Computed values

compound & space group & system & theory & remark & result & lab value \\
\hline
rock-salt ScBi & Fm$\bar{3}$m, #225 & - & GGA-PBEsol & - & mean density of states in a window of roughly ±0.2 eV centred on E$_{F}$ 0.198 states/eV per atom; mean Fermi velocity ⟨v$_{F}$⟩ 6.414 10⁵ m/s & - \\
SiGeN$_{2}$O & P2$_{1}$, #4 & - & GGA-PBE & - & volume 13.2 Å³/atom & - \\
CeAlSi & I4$_{1}$md, #109 & - & PBE+D3 & - & magnetic moment 0.25 μB per atom & - \\
SiGeO$_{4}$ & I4$_{1}$md, #109 & - & r²SCAN & - & E$_{f}$ -2.36 eV atom⁻¹ & - \\
TaWSi$_{4}$ & - & (010) thin film, film thickness ca. 8 Å, Miller indices {001} in the underlying tetragonal lattice, Al substitution at the outermost Si positions & LDA (VWN) & doubtful & mean density of states in a window of roughly ±0.2 eV centred on E$_{F}$ 0.513 states/eV per atom & - \\
InGa$_{5}$Al$_{2}$P$_{6}$Sb$_{2}$ & Fmm2, #42 & - & r²SCAN & - & m$_{h}$* (harmonic average over directions) 0.218 m0; formation energy referenced to the Pmm2 phases of Ga$_{3}$AlP$_{3}$Sb and In$_{3}$AlP$_{3}$Sb 1.926 meV atom⁻¹ & - \\
ZrPtGe2 & Pmn21 & (010) surface, 6.2 Å film & PET-MAD-S 1.6 (machine-learned potential) & - & γ$_{surf}$ 1.20 J/m^2 & - \\
In$_{2}$PN & P$\bar{4}$m2, #115 & neutral In vacancy (VIn), 32-atom supercell, referenced to the pure elements & GGA-PBE & - & energy of formation 3.20 eV & - \\
zinc-blende GaSb & F$\bar{4}$3m, #216 & - & DFT-LDA & - & volume 27.8 Å³/atom & - \\
Ge$_{2}$SbAlSe$_{5}$ & P3m1, #156 & nanosheet, 1-layer & HSE & - & theoretical smallest direct gap 1.070 eV & - \\
PdAl$_{2}$(1 1 1) & Fm$\bar{3}$m, #225 & 13.7 Å thick film & GGA-PBEsol & - & mean density of states in a window of roughly ±0.2 eV centred on E$_{F}$ 0.408 states/eV per atom & - \\
AlInO3 & R3c & - & SevenNet-l3i5+D3(BJ) (machine-learned potential) & - & S-wave velocity of the polycrystalline material 3.993 km s⁻¹; θ$_{D}$ from the mean sound velocity 606.9 K & - \\
AlB2-type ZrB$_{2}$(11$\bar{2}$0) & - & 6.3 Å thick film & r²SCAN & - & average nearest-neighbor distance ⟨d$_{NN}$⟩ 2.001 angstrom; slab thickness d between the centres of the outermost atoms 4.936 angstrom; shortest interatomic distance 1.733 angstrom & - \\
Fe2CoNiB2 & Fmm2 & (110) surface, 7.1 Å film & GGA-PBE & - & mean density of states in a window of roughly ±0.2 eV centred on E$_{F}$ 0.768 states/eV per atom; spin polarisation of the electronic states near the Fermi level -40.59 %; highest spin magnetic moment among all atomic sites 2.832 Bohr magnetons & - \\
LiAgTe(1 1 0) & F$\bar{4}$3m, #216 & 9.2 Å thick film & HSE06@PBE & - & theoretical smallest direct gap 2.011 eV & - \\
InTe & R3m, #160 & nanosheet, 1-layer & PBE+D3 & - & m$_{h}$* (harmonic average over directions) 2.716 m0 & - \\
α-ZrNI & - & nanosheet, 2-layer & DFT-LDA & - & m$_{e}$* 0.25 m0 & - \\
tetragonal LaC2 & I4/mmm & (001) surface, 16.3 Å film & DFT-LDA & - & workfunction 4.37 eV & - \\
rock-salt TiN & Fm$\bar{3}$m, #225 & S dopant on a N site (SN), with 25% sulfur & GGA-PBEsol & - & mean density of states in a window of roughly ±0.4 eV centred on E$_{F}$ 0.554 states/eV per atom & - \\
PbSbAsO$_{6}$(11$\bar{2}$0) & P312, #149 & 5.1 Å thick film & GGA-PBEsol & - & E$_{vac}$ − E$_{VBM}$ 6.72 eV & - \\
lanarkite-type Pb$_{2}$MoO$_{5}$ & - & - & GGA-PBE & - & a 14.38 angstrom; cell parameter along the b axis 5.940 angstrom; c 7.511 angstrom; crystal density 6.593 g cm⁻³; average nearest-neighbor distance ⟨d$_{NN}$⟩ 1.992 angstrom; β (conventional cell) 112.0 ° & a = 14.222, b = 5.785, c = 7.326 Å (single crystal, single-crystal X-ray diffraction, on the paper's own axes), density 7.1 g/cm³ (single crystal) \\
C49 HfGe$_{2}$(0 0 1) & - & 9.4 Å thick film & GGA-PBEsol & doubtful & mean density of states in a window of roughly ±0.2 eV centred on E$_{F}$ 0.342 states/eV per atom & - \\
RbSrAu$_{10}$ & P6/mmm, #191 & - & rev-vdW-DF2 & doubtful & mean density of states in a window of roughly ±0.4 eV centred on E$_{F}$ 0.328 states/eV per atom & - \\
vacancy-ordered double perovskite Cs$_{2}$PtBr$_{6}$ & - & vanadium dopant on a Pt site, substituted fraction x = 1/4 & r²SCAN & - & total spin magnetic moment of the cell 0.997 Bohr magnetons; highest spin magnetic moment among all atomic sites 1.214 Bohr magnetons & - \\